First-principles data

NaLaHf2O6 (space group P4/mmm) was studied in PBEsol, where its G_VRH equals 85.31 GPa, its Young's modulus E in the Hill approximation equals 220.2 GPa, its C11 equals 335.9 GPa, its C12 equals 65.62 GPa and its C13 equals 104.2 GPa. Within AM05, antimony sesquioxide (Sb2O3) (space group P-3m1) (remark: doubtful: the cell is unstable against strain in DFT) is found to have a G_VRH of 38.23 GPa, a Young's modulus E in the Hill approximation of 104.3 GPa, a C11 of 190.1 GPa, a C12 of 122.8 GPa, a C13 of 101.5 GPa and a C33 of 142.1 GPa. mercury(II) selenide (HgSe) (space group F-43m) (constrained to the HgS lattice) was studied in PBEsol, where its G_VRH equals 6.03 GPa, its Young's modulus E in the Hill approximation equals 17.72 GPa, its C11 equals 97.01 GPa, its C12 equals 92.47 GPa, its C44 equals 11.33 GPa and its Poisson's ratio from the Hill-averaged bulk and shear moduli equals 0.469. When unstrained HgSe (F-43m) is measured, the shear modulus is 14.8 GPa (isotropic average of measured elastic constants), the C11 is 59.5 GPa (single crystal, 298 K), the C12 is 46.4 GPa (ultrasonic) and the Poisson's ratio is 0.361 (isotropic average of measured elastic constants). When unstrained HgSe (cubic, F-43m) is measured, the C44 is 22 GPa. Within PBE, CuAlSiSe4 (space group I-4) is found to have a G_VRH of 26.49 GPa, a Young's modulus E in the Hill approximation of 65.32 GPa, a C11 of 63.09 GPa, a C12 of 27.48 GPa and a C13 of 30.14 GPa. diamond (carbon) (at a pressure of 1.5 GPa) was studied in PET-OMAD-S (machine-learned potential), where its G_VRH equals 473.6 GPa, its Young's modulus E in the Hill approximation equals 1039 GPa, its C11 equals 968.1 GPa, its C12 equals 161.0 GPa, its C44 equals 527.0 GPa and its Poisson's ratio from the Hill-averaged bulk and shear moduli equals 0.097. In the lab, C (diamond, Fd-3m) at ambient pressure shows a shear modulus of 536 GPa (treated as isotropic solid), a Young's modulus of 1140 GPa, a C11 of 1040 GPa, a C12 of 125 GPa (single crystal, 298 K, adiabatic), a C44 of 575.8 GPa (single crystal, 298 K) and a Poisson's ratio of 0.07 (indenter). Within Stillinger-Weber (force field), Hg4CdSeTe4 (space group R3m) is found to have a G_VRH of 16.14 GPa, a Young's modulus E in the Hill approximation of 43.14 GPa, a C11 of 67.89 GPa, a C12 of 33.54 GPa, a C13 of 30.84 GPa and a C33 of 69.65 GPa. Within PET-OMat-S (machine-learned potential), Mn3Ag2Cu (space group P3m1) is found to have a G_VRH of 36.13 GPa, a Young's modulus E in the Hill approximation of 94.81 GPa, a C11 of 129.2 GPa, a C12 of 52.90 GPa, a C13 of 58.02 GPa and a C33 of 167.7 GPa. Hf2GeSiO8 (space group I-4) was studied in PBEsol, where its G_VRH equals 103.7 GPa, its Young's modulus E in the Hill approximation equals 272.7 GPa, its C11 equals 442.6 GPa, its C12 equals 196.3 GPa and its C13 equals 150.3 GPa.